DyMnGe (Pnma): calculated and measured properties

Volume. Calculations give 19.74 Å³/atom with r²SCAN and 19.29 Å³/atom with PBE. In the lab it is 19.43 Å³/atom (diffraction).